Simulation summary

Ba2 O6 Ti1 Zr1 [P4/mmm, tetragonal], started as P4/mmm by DFT-PBEsol → computed bandgap 2.18 eV; vs observed: Ba2 O6 Ti1 Zr1 (alloy, Pm-3m): band gap = 3.3 eV (diffuse reflectance)
4H-zinc sulfide [P6$_3$mc, hexagonal], started as P63mc by B3PW91 → computed bandgap 3.40 eV; vs observed: band gap = 3.85 eV (4H)
rutile SnO2 [P42/mnm], started as Imma by DFT-PBEsol → formation energy -1.82 eV per atom; vs observed: formation enthalpy = -138.1 kcal/mol (291 K)
Al4 As1 Ga4 P7 [P3m1, trigonal], +1% uniaxial strain along [0001] by PBE0@PBE → computed lowest direct band-gap energy E$_{dir}$ 2.792 eV
F2 Hf1 P2 Zr1, sheet by HSE06@PBE → computed lowest direct band-gap energy E$_{dir}$ 1.650 eV
Cu1 O2 Zn1 [P3m1, trigonal] by PBE+U+D3(BJ) → N(E) within ~0.2 eV of E$_F$ 0.555 states/eV per atom, average Fermi velocity 2.587 10⁵ m/s
ErFe10Ge2 [P4/nmm] by DFT-PBE → V/N 13.1 Å³/atom
Cd4S2SeTe [Pm] by PBE+D3(BJ) → V/N 28.3 Å³/atom
Fe6 Ni1 Pt1 [P4/mmm, tetragonal] by DFT-PBEsol → cell length a 3.907 Å, length of lattice vector c 6.185 Å, mass density 10.36 g cm⁻³, average nearest-neighbor distance ⟨d$_{NN}$⟩ 2.468 Å, shortest Ni–X distance (X in the first shell) 2.443 Å, distance from nickel to the furthest atom in its first coordination sphere 2.443 Å
Al2 Cu1 Ni1 [P4/mmm, tetragonal], +3.6% biaxial strain in the (001) plane by PW91 (remark: without LO-TO splitting) → highest optical phonon frequency at Γ 386 cm⁻¹
pseudobrookite-type magnesium dititanate, -2% biaxial strain in the (100) plane by GFN1-xTB (tight binding) → V/N 9.7 Å³/atom; vs observed: unstrained MgTi2O5 (Cmcm): volume = 11.37 Å³/atom (diffraction)
Co1 Ni1 Te2 [P$\bar{3}$m1, trigonal], at 20 GPa by DFT-PBE (remark: without LO-TO splitting) → highest optical phonon frequency at Γ 290 cm⁻¹
potassium tungstate [C2/m, monoclinic], at 3 GPa by DFT-PBEsol → V/N 16.8 Å³/atom; vs observed: K2WO4 (C2/m) at ambient pressure: volume = 18.36 Å³/atom (diffraction)
Al1 Ga1 P2 [P$\bar{4}$m2, tetragonal] by DFT-PBE → stiffness matrix element C33 124.6 GPa, stiffness matrix element C44 62.21 GPa, Voigt-Reuss-Hill Poisson ratio ν$_{VRH}$ 0.244, estimated Vickers hardness (empirical correlation) 7.401 GPa, polycrystalline longitudinal sound velocity 6.775 km/s, isotropic aggregate V$_S$ 3.941 km/s
Hg1 Sc1 V1 [I4mm, tetragonal] by DFT-PBE (remark: not the ground state) → magnetic moment 0.23 Bohr magnetons per atom
Ga2 Ti1 Zn1 [P4/mmm, tetragonal], +1% uniaxial strain along [001] by PET-OMat-S (machine-learned potential) → energy relative to the unstrained structure 0.725 meV atom⁻¹, stress along the uniaxial loading direction (positive for tension) 1.516 GPa
B1 Ga1 Sb2 [P$\bar{6}$m2, hexagonal] by r2SCAN+rVV10 (remark: doubtful) → N(E) within ~0.2 eV of E$_F$ 0.107 states/eV per atom
rhombohedral cesium germanium iodide by DFT-PBEsol → V/N 39.9 Å³/atom; vs observed: volume = 42.79 Å³/atom (293 K, diffraction)
Ni2 Sr1 Ti1 Zn1 [Amm2, orthorhombic], +1% biaxial strain in the (001) plane by DFT-r2SCAN → N(E) within ~0.2 eV of E$_F$ 0.798 states/eV per atom, energy relative to the unstrained structure 0.700 meV atom⁻¹, mean in-plane stress σ$_∥$ (positive = tensile) 0.655 GPa
Al1 Ga2 In1 O6 [Cm, monoclinic] by SCAN → effective mass of electrons 0.28 mₑ
PbFCl-type calcium hydride bromide, +2% biaxial strain in the (001) plane by PBE+D3(BJ) → lowest optical phonon frequency at Γ (imaginary shown as negative) 91.07 cm⁻¹
PbZnS2 [P3m1], on the lattice of HgZnS2 by HSE06@PBE → computed lowest direct band-gap energy E$_{dir}$ 1.620 eV
In2TeS [R-3m] by DFT-PBE → N(E) within ~0.2 eV of E$_F$ 0.521 states/eV per atom, average Fermi velocity 6.894 10⁵ m/s
C5 Ti2 V2 W1 [R$\bar{3}$m, rhombohedral] by rev-vdW-DF2 → computed bandgap 0.00 eV